First-principles data

Task: estimate the r2SCAN result for CaO6PbTc2 (Pmn21).
Answer: average volume per atom 12.2 Å³/atom

Task: estimate the r2SCAN result for Ca2Li5N7Zr3 (R3m).
Answer: average volume per atom 11.2 Å³/atom

Task: estimate the r2SCAN result for Al3Ga (R-3m).
Answer: average volume per atom 16.2 Å³/atom

Task: estimate the r2SCAN result for CdLa2Pt2 (P4/mbm).
Answer: average volume per atom 24.7 Å³/atom

Task: estimate the r2SCAN result for Fe6N4O8Sr5 (C2).
Answer: average volume per atom 15.6 Å³/atom

Task: estimate the PBE result for BaCuSn (P4/nmm).
Answer: average volume per atom 29.4 Å³/atom

Task: estimate the r2SCAN result for sodium trifluorocuprate (Pnma).
Answer: average volume per atom 11.6 Å³/atom

Q: What does r2SCAN give for F6TaTl2 (F-43m)?
A: The average volume per atom is 32.5 Å³/atom.

Task: estimate the r2SCAN result for Hf3Ir2Mo3 (R32).
Answer: average volume per atom 17.1 Å³/atom

Task: estimate the r2SCAN result for P5Pa4Th (I4/m).
Answer: average volume per atom 22.7 Å³/atom

Task: estimate the r2SCAN result for LiO4Rh2 (Fd-3m).
Answer: average volume per atom 10.9 Å³/atom

Task: estimate the r2SCAN result for F10I5K3Na12 (P4/mmm).
Answer: average volume per atom 21.1 Å³/atom

Q: What does HSEsol give for Al2LiRbSe4 (P21/m)?
A: The average volume per atom is 26.0 Å³/atom.

Task: estimate the PBE result for ClMnO3Sr2 (P4/nmm).
Answer: average volume per atom 16.3 Å³/atom
Measurements on it find a volume of 15.60 Å³/atom (diffraction).

Q: What does r2SCAN give for Fe3O11Tl3V2 (P1)?
A: The average volume per atom is 15.8 Å³/atom.

Task: estimate the r2SCAN+rVV10 result for monoclinic copper germanium sulphide.
Answer: average volume per atom 18.1 Å³/atom

Task: estimate the HSE06 result for potassium magnesium hydride (R-3).
Answer: average volume per atom 14.8 Å³/atom
As measured, KMgH3 (Pm-3m) has a volume of 13.04 Å³/atom (diffraction).

Q: What does HSE06 give for AsMgSeY (R3m)?
A: The average volume per atom is 23.1 Å³/atom.

Task: estimate the r2SCAN result for GaSe4SnTl (P2).
Answer: average volume per atom 30.9 Å³/atom

Task: estimate the PBE result for Cs2S5Si2 (P-43m).
Answer: average volume per atom 35.9 Å³/atom

Q: What does r2SCAN+D4 give for lutetium trihydroxide (P1)?
A: The average volume per atom is 9.8 Å³/atom.

Task: estimate the r2SCAN+rVV10 result for Bi5Rb4Se10 (P-1).
Answer: average volume per atom 32.7 Å³/atom

Task: estimate the r2SCAN result for KNaO4S (Cc).
Answer: average volume per atom 14.4 Å³/atom
Experimentally, KNaO4S (P3m1) has a volume of 13.96 Å³/atom (diffraction).

Q: What does r2SCAN give for caesium hexafluorohafnate (Fm-3m)?
A: The average volume per atom is 21.7 Å³/atom.
Experiment gives Cs2HfF6 (P-3m1) a volume of 19.65 Å³/atom (diffraction).

Task: estimate the r2SCAN result for Co4EuP4Sr (P4/mmm).
Answer: average volume per atom 16.0 Å³/atom

Q: What does r2SCAN give for Li2CoW2O8 (P-1)?
A: The average volume per atom is 10.4 Å³/atom.
When it is measured, the volume is 10.49 Å³/atom (diffraction).

Task: estimate the r2SCAN result for BBe2CRe (P63/mmc) (ISPIN = 1).
Answer: average volume per atom 8.3 Å³/atom

Q: What does r2SCAN+U give for Ac4Mn3NiO12 (R-3c)?
A: The average volume per atom is 12.4 Å³/atom.

Q: What does r2SCAN+rVV10 give for BaInS2Cl (C2221)?
A: The average volume per atom is 29.7 Å³/atom.

Task: estimate the r2SCAN+rVV10 result for Br5CsHg2 (I4/mcm).
Answer: average volume per atom 36.9 Å³/atom
In the lab, Br5CsHg2 (P21/m) shows a volume of 35.19 Å³/atom (diffraction).

Q: What does PBE give for InAlS2 (C2/c)?
A: The average volume per atom is 26.3 Å³/atom.

Task: estimate the r2SCAN result for LaNiSi (I41md).
Answer: average volume per atom 20.4 Å³/atom